First-principles data

Within DFT (LDA), Ag2CuSiSSe3 (Cm, no. 8) (with the lattice vectors of Ag2CdSiSSe3) is found to have a density of states within about 0.2 eV of the Fermi energy of 0.741 states/eV per atom.
Within r2SCAN+D3(BJ), dizirconium carbide (Zr2C) (P-31m, no. 162) is found to have an atomic volume of 16.8 Å3/atom.
Within DFT (LDA), HfGe (Fm-3m, no. 225) is found to have a formation energy of -0.70 eV per atom.
Swarts reagent (SbF3) (Cmcm, no. 63) was studied in DFT-PBEsol, where its calculated energy gap equals 3.92 eV. Experimentally, SbF3 (Ama2) has an optical gap of 4.3 eV (UV-vis-NIR absorption edge).
2H-tungsten(IV) selenide (P6_3/mmc, no. 194) was studied in r2SCAN+D3(BJ), where its lowest optical phonon frequency at Γ (imaginary shown as negative) equals 22.65 1/cm, its mean phonon thermal conductivity κ_ph at a temperature of 300 K equals 39.79 W/mK, its 300 K lattice thermal conductivity (LTC) transverse to the c axis equals 58.41 W/mK, its lattice thermal conductivity parallel to c (300 K) equals 2.552 W/mK and its lattice thermal conductivity (κ_xx + κ_yy + κ_zz)/3 at room temperature with one isotope per element equals 42.91 W/mK. In the lab, it shows a thermal conductivity of 2.45 W/(m K) (along c, 295 K, time-domain thermoreflectance) and a thermal conductivity of 40 W/(m K) (in the basal plane, 295 K, time-domain thermoreflectance).
Within DFT-PBEsol, w-boron nitride (P6_3mc, no. 186) (uniaxially strained by -1.2% along [1-100]) is found to have an energy relative to the unstrained structure of 2.539 meV per atom and a uniaxial normal stress (compression negative) of -11.41 GPa.
Hf3C2N (I4/mmm) was studied in PET-OMAD-S (machine-learned potential), where its atomic volume equals 11.9 Å3/atom.
Within GFN1-xTB (tight binding), Ga2AlBP4 (P-42m) (remark: without LO-TO splitting) is found to have a highest-frequency Γ mode without LO–TO splitting of 461 1/cm.
Within DFT-PBEsol, Hf2RuN3 (I4/mmm, no. 139) is found to have a single-crystal elastic constant C33 of 493.0 GPa, a single-crystal elastic constant C44 of 36.02 GPa, a ħω_p (directional average) of 5.481 eV, a Drude ħω_p (ab-plane component) of 6.544 eV, a c-axis unscreened plasma energy of 2.115 eV and a mean ρ_0 × λ over crystal directions of 12.42 10⁻¹⁶ Ω m².
Within PET-OMAD-S (machine-learned potential), B2 ScRu is found to have a K_0 of 141 GPa.
Within PET-OMAD-S (machine-learned potential), InAl4SbAs4 (R3m, no. 160) (remark: without LO-TO splitting) is found to have a highest-frequency Γ mode without LO–TO splitting of 362 1/cm.
W2GeSi3 (P4/mmm, no. 123) was studied in DFT-r2SCAN, where its atomic volume equals 13.8 Å3/atom.
Within r2SCAN+D3(BJ), CuC2N2O2 (P-1, no. 2) (remark: not the ground state) is found to have a crystallographic density D_x of 2.812 g cm⁻³, a nearest-neighbor distance averaged over all atoms of 1.285 Å, a cell parameter a of 3.526 Å, a b lattice parameter of 5.068 Å, a c of 5.515 Å and a mean first-shell distance ⟨R⟩ for the O site of 1.219 Å.
MgZnO2 (P-4m2) (+2% uniaxial strain along [001]) was studied in BLYP, where its atomic volume equals 12.8 Å3/atom.
indium(II) telluride (InTe) (Fm-3m, no. 225) was studied in DFT-r2SCAN, where its density of states within about 0.4 eV of the Fermi energy equals 0.404 states/eV per atom.
Within MACE-MPA-0 (machine-learned potential), Sc6YBiO12 (R-3, no. 148) is found to have a G_VRH of 58.27 GPa, a VRH Young's modulus of 153.6 GPa, a single-crystal elastic constant C11 of 213.8 GPa, a single-crystal elastic constant C12 of 98.03 GPa, a single-crystal elastic constant C13 of 110.0 GPa and a single-crystal elastic constant C33 of 202.9 GPa.